When LaInSb [I4_1md, no. 109] is calculated with LDA, the DOS near E_F (about ±0.2 eV) is 0.453 states/eV per atom.
We ran RPBE on MnIr3 [P6_3/mmc, no. 194] (remark: not the ground state) and found that its DOS near E_F (about ±0.2 eV) is 0.955 states/eV per atom, its spin polarization around the Fermi energy is 58.48 % and its maximum spin magnetic moment on a single atom is 2.205 μB.
When TaVC2 [R-3m] is calculated with PBE, the DOS near E_F (about ±0.2 eV) is 0.418 states/eV per atom and the Fermi velocity averaged over the Fermi surface is 4.819 10⁵ m/s.
We ran PBE on MnNi2Ge2 [Cmcm] (+5.4% shear strain between [010] and [100]) and found that its DOS near E_F (about ±0.2 eV) is 0.447 states/eV per atom, its spin polarization around the Fermi energy is 3.56 %, its maximum spin magnetic moment on a single atom is 3.465 μB, its strain energy E_s is 6.266 meV per atom and its shearing stress is 2.636 GPa.
We ran r2SCAN on RbB2C6 [Amm2, no. 38] (same cell size and shape as CsB2C6) and found that its DOS near E_F (about ±0.2 eV) is 0.218 states/eV per atom.
When TiReSe4 [P-6m2, no. 187] is calculated with vdW-DF-cx, the DOS near E_F (about ±0.2 eV) is 0.721 states/eV per atom and the maximum spin magnetic moment on a single atom is 0.001 μB.
We ran PBE on ordered Ga0.25Al0.75As [P2/m, no. 10] ((100)-plane biaxial strain: +1%) and found that its DOS near E_F (about ±0.2 eV) is 0.302 states/eV per atom, its strain energy E_s is 1.564 meV per atom and its mean in-plane stress (negative in compression) is 1.238 GPa.
When L12 Fe3Pt [Pm-3m] (+2% biaxial strain in the (001) plane) is calculated with PBEsol, the DOS near E_F (about ±0.2 eV) is 1.058 states/eV per atom, the Fermi velocity averaged over the Fermi surface is 2.899 10⁵ m/s, the spin polarization around the Fermi energy is -62.19 % and the maximum spin magnetic moment on a single atom is 2.692 μB. As measured, unstrained Fe3Pt (Pm-3m) has an ordered moment of 2.7 μB (for Fe).
We ran PBE+D3(BJ) on NbMoS2Se2 [Cm] and found that its DOS near E_F (about ±0.2 eV) is 0.532 states/eV per atom.
When Mg4PbP2Bi2 [P4/mmm, no. 123] is calculated with PBEsol, the DOS near E_F (about ±0.2 eV) is 0.602 states/eV per atom.
When Sn4C3Ge [P-4m2, no. 115] is calculated with PBE, the DOS near E_F (about ±0.2 eV) is 0.173 states/eV per atom.
We ran PBEsol on TaGe2Sb [R3m, no. 160] and found that its DOS near E_F (about ±0.2 eV) is 0.544 states/eV per atom and its Fermi velocity averaged over the Fermi surface is 3.896 10⁵ m/s.
We ran r2SCAN on a sheet of MnFeP2S6 and found that its DOS near E_F (about ±0.2 eV) is 0.415 states/eV per atom, its spin polarization around the Fermi energy is -82.88 % and its maximum spin magnetic moment on a single atom is 4.306 μB.
We ran PBE on Ta2NbMoP4 [Pm, no. 6] and found that its DOS near E_F (about ±0.2 eV) is 0.325 states/eV per atom.
When ordered W0.8Mo0.2C [Cm, no. 8] (external pressure of 20 GPa) is calculated with PBEsol, the DOS near E_F (about ±0.2 eV) is 0.154 states/eV per atom.
We ran rev-vdW-DF2 on CuGe2SnO5 [P3m1] (+1% biaxial strain in the (0001) plane) and found that its DOS near E_F (about ±0.2 eV) is 0.260 states/eV per atom, its spin polarization around the Fermi energy is -35.01 %, its maximum spin magnetic moment on a single atom is 0.139 μB, its strain energy E_s is 2.082 meV per atom and its mean in-plane stress (negative in compression) is 2.339 GPa.
We ran LDA on Ru2CoNiAl4 [Cmmm] (-3% biaxial strain in the (001) plane, other dimensions held) and found that its DOS near E_F (about ±0.2 eV) is 0.465 states/eV per atom.
We ran PBE on EuAl2Si2 [P-3m1, no. 164] (uniaxially strained by +1% along [0001]) (remark: doubtful) and found that its DOS near E_F (about ±0.2 eV) is 0.619 states/eV per atom and its spin polarization around the Fermi energy is 77.11 %.
When Mo3FeN4 [P2/m, no. 10] (+3% strain along the [010] axis, no transverse cell relaxation) is calculated with RPBE, the DOS near E_F (about ±0.2 eV) is 0.614 states/eV per atom, the spin polarization around the Fermi energy is -0.39 % and the maximum spin magnetic moment on a single atom is 2.869 μB.
We ran WC on delta-WN [P-6m2, no. 187] ((0001) in-plane biaxial strain of +3%, no out-of-plane cell relaxation) and found that its DOS near E_F (about ±0.2 eV) is 0.540 states/eV per atom, its Fermi velocity averaged over the Fermi surface is 6.691 10⁵ m/s, its strain energy E_s is 44.29 meV per atom and its mean in-plane stress (negative in compression) is 22.68 GPa.
We ran PBE on CuInSe2 [C2/m, no. 12] (same cell size and shape as CuInS2) and found that its DOS near E_F (about ±0.2 eV) is 0.360 states/eV per atom and its Fermi velocity averaged over the Fermi surface is 5.369 10⁵ m/s.
When delta-Al3Pd2 is calculated with r2SCAN, the DOS near E_F (about ±0.2 eV) is 0.212 states/eV per atom.
We ran PBEsol on alpha-MoB2 [P6/mmm, no. 191] and found that its DOS near E_F (about ±0.2 eV) is 0.484 states/eV per atom and its Fermi velocity averaged over the Fermi surface is 6.524 10⁵ m/s.
We ran PBE on CdMnBi2 [P4/nmm] (remark: not the ground state) and found that its DOS near E_F (about ±0.2 eV) is 0.643 states/eV per atom, its spin polarization around the Fermi energy is -33.97 % and its maximum spin magnetic moment on a single atom is 3.862 μB.